First-principles data

Calculations on monoclinic Ca2ZnNSb (P21/m) (using the Sr2ZnNSb cell parameters) with N12-SX yield a calculated smallest direct gap of 1.142 eV.

Calculations on Ba3ZnO4 (Amm2) with PBEsol yield a calculated smallest direct gap of 1.782 eV.

Calculations on triclinic C4H10O (P1) (at p = 1.5 GPa) with DD-PBE0 yield a calculated smallest direct gap of 10.11 eV.

With LDA, we obtain for orthorhombic AgH2OCl (Pmma) (under biaxial strain of +2% in the (001) plane, other dimensions fixed) a calculated smallest direct gap of 1.359 eV.

Calculations on rhombohedral ordered AuAl0.5Ga0.5O2 (R-3m) with HSE06 yield a calculated smallest direct gap of 2.623 eV.

With HISS, we obtain for triclinic C5H5NTe3 (P-1) (+1.2% (001) biaxial strain) a calculated smallest direct gap of 1.185 eV.

With LDA, we obtain for tetragonal PICl6 (P-421m) (at p = 4 GPa) a calculated smallest direct gap of 2.417 eV.

With HSE06, we obtain for tetragonal Tl2NbSCl5 (I4mm) a calculated smallest direct gap of 3.074 eV and a hole mass (harmonic mean over directions) of 0.798 m_e.

Calculations on trigonal NaLiZnS2 (P3m1) (-0.75% (0001) biaxial strain) with HSE12 yield a calculated smallest direct gap of 3.460 eV and a hole mass (harmonic mean over directions) of 0.754 m_e. When unstrained NaLiZnS2 (alloy, P-3m1) is measured, the band gap is 3.41 eV (UV-Vis transmission).

Calculations on monoclinic MgBeZn4S6 (Cm) with evGW0@r2SCAN yield a calculated smallest direct gap of 4.449 eV.

With r2SCAN+D3(BJ), we obtain for monoclinic ordered W0.5Mo0.5S0.5Se1.5 (P21/m) (at p = 1.5 GPa) a calculated smallest direct gap of 1.388 eV.

Calculations on monoclinic ordered IrI2.5Br0.5 (Cm) with HSE06 yield a calculated smallest direct gap of 2.428 eV.

With RS-DDH, we obtain for orthorhombic SnZn4S3Se2 (Imm2) a calculated smallest direct gap of 2.057 eV.

Calculations on chalcopyrite AgInS2 (I-42d) (-0.5% uniaxial strain along [110]) with HSE06 yield a calculated smallest direct gap of 1.552 eV and a hole mass (harmonic mean over directions) of 0.438 m_e. Measurements on unstrained AgInS2 (I-42d) find a band gap of 1.87 eV (300 K).

Calculations on CsAgCdTe2 (I-4m2) with RS-DDH yield a calculated smallest direct gap of 1.819 eV and a median energy of the optical transitions of 5.204 eV.

Calculations on triclinic SrAg2SiO3Se (P1) with evGW@r2SCAN yield a calculated smallest direct gap of 2.582 eV.

With r2SCAN0, we obtain for orthorhombic C2N2S (Pbca) a calculated smallest direct gap of 5.936 eV.

With r2SCAN+D3(BJ), we obtain for monoclinic HfSn2PtSe8 (P2/m) a calculated smallest direct gap of 0.702 eV.

With HSE06, we obtain for rutile SnO2 (uniaxial strain ε = +0.8% along [110]) a calculated smallest direct gap of 2.880 eV, an energy relative to the unstrained cell of 0.877 meV/atom and a uniaxial stress, positive in tension of 2.840 GPa. In the lab, unstrained SnO2 (P42/mnm) shows a band gap of 3.6 eV (bulk).

With SCAN0, we obtain for monoclinic AsSe (P21/c) (uniaxial strain ε = -1% along [010]) a calculated smallest direct gap of 2.923 eV.

Calculations on orthorhombic BAlN2 (Pca21) (+1.5% (001) biaxial strain) with LDA yield a calculated smallest direct gap of 4.235 eV.

With HSE06, we obtain for tetragonal BaCa2GaO4F (I4/mcm) (-2% (001) biaxial strain) a calculated smallest direct gap of 6.192 eV, an energy relative to the unstrained cell of 8.155 meV/atom and a mean in-plane stress, positive in tension of -4.632 GPa.

Calculations on MgB2GeO6 (R-3) (at 8 GPa) with HSE06 yield a calculated smallest direct gap of 7.194 eV and a median energy of the optical transitions of 14.91 eV.

Calculations on rhombohedral Ba3Y4O9 (R3) with r2SCAN yield a calculated smallest direct gap of 3.998 eV. As measured, Ba3Y4O9 (R3) has a band gap of 5.59 eV (powder, diffuse reflectance).

With DD-RSH-CAM, we obtain for triclinic C40H42 (P-1) (at p = 1 GPa) a calculated smallest direct gap of 3.101 eV. Experiment gives C40H42 (P-1) an optical gap of 2.47 eV (film, optical absorption onset).

Calculations on andalusite (Al2SiO5) (+5.4% [100]/[001] shear strain) with LDA (VWN) yield a calculated smallest direct gap of 4.851 eV. When unstrained Al2SiO5 (andalusite, Pnnm) is measured, the band gap is 9.2 eV (300 K, normal-incidence specular reflectance).

Calculations on Mg3Zn2S2Te3 (Imm2) with HSE06 yield a calculated smallest direct gap of 2.386 eV.

Calculations on orthorhombic Ga2BPAs2 (Imm2) with PBEsol yield a calculated smallest direct gap of 0.500 eV.

With LDA, we obtain for rhombohedral Ga4B3As7 (R3m) (-2% (0001) biaxial strain) a calculated smallest direct gap of 0.456 eV.

With HSE06, we obtain for orthorhombic NaAs3O4I2 (Amm2) a calculated smallest direct gap of 1.707 eV and a hole mass (harmonic mean over directions) of 0.530 m_e.

With r2SCAN+D3(BJ), we obtain for trigonal Zr3Br2Cl4 (P3m1) a calculated smallest direct gap of 1.491 eV.

With HSE06, we obtain for Sr3V2O8 (C2) a calculated smallest direct gap of 5.458 eV. Experiment gives Sr3V2O8 (rhombohedral, R-3m) an optical gap of 3.85 eV (fundamental absorption boundary, optical absorption).